* PbB2SnO6 [R-3]: r²SCAN CBM effective mass 0.52 mₑ
* Ti2ZrTaW4Si4 [Amm2]: r²SCAN atomic volume 15 Å³ per atom
* Ga2AlNAs2 [P3m1], on the lattice of Ga2AlNP2: r²SCAN N(E) within ~0.4 eV of E_F 0.067 states/eV per atom
* Rb2CaMgSb2 (rubidium calcium magnesium antimonide) [P-4m2]: vdW-DF3-opt2 (remark: doubtful) directionally averaged hole effective mass (harmonic mean) 0.835 mₑ
* In3S4 (indium sulfide) [Cmmm], -1% uniaxial strain along [010]: r²SCAN lattice constant a 7.813 Å, unit cell dimension b 10.55 Å, cell length c 3.845 Å, calculated density 4.951 g/cm³, average nearest-neighbor distance ⟨d_NN⟩ 2.638 Å, minimum first-shell coordination distance d_min of S 2.632 Å
* Bi3AlO6 (bismuth aluminum oxide) [R3], at 9 GPa: r²SCAN atomic volume 13 Å³ per atom
* Ag-Cu-In compound Ag2CuIn2 [I4mm]: r²SCAN+rVV10 N(E) within ~0.2 eV of E_F 0.267 states/eV per atom
* Sn2Si4GeC [Pm], +2.25% shear strain between [001] and [010]: GGA-PBEsol N(E) within ~0.2 eV of E_F 0.134 states/eV per atom, strain energy per atom 1.516 meV atom⁻¹, shear stress component 1.048 GPa
* CsO4Cl [P42/nmc]: MACE-MPA-0 (machine-learned potential) atomic volume 22 Å³ per atom; vs experiment: CsO4Cl (F-43m): volume 21.01 Å³/atom (diffraction)
* Mg-Ta-Ru compound MgTaRu2 [Fm-3m]: HSEsol N(E) within ~0.2 eV of E_F 0.520 states/eV per atom, ⟨v_F⟩ 5.608 10⁵ m/s
* VTaSSe3 [P3m1], on the lattice of TaSnSSe3: r²SCAN+rVV10 net spin moment 0.2 Bohr magnetons per atom
* CsHgTlCl6 (cesium mercury thallium chloride) [P312], +3% uniaxial strain along [11-20]: AM05 (remark: doubtful) directionally averaged hole effective mass (harmonic mean) 7.408 mₑ
* Pb4Sn2S3Te3 [P3m1]: GGA-PBEsol (remark: doubtful: the gap is so narrow that the bands may be crossed or inverted) theoretical lowest direct bandgap 0.127 eV
* BaMgAg2V2O8 [P-3]: GGA-PBEsol (remark: doubtful) CBM effective mass 0.91 mₑ
* SrSnS2 (strontium tin sulfide) [Amm2]: TASK theoretical lowest direct bandgap 1.454 eV
* CsTiS2 [R3m]: r²SCAN atomic volume 24 Å³ per atom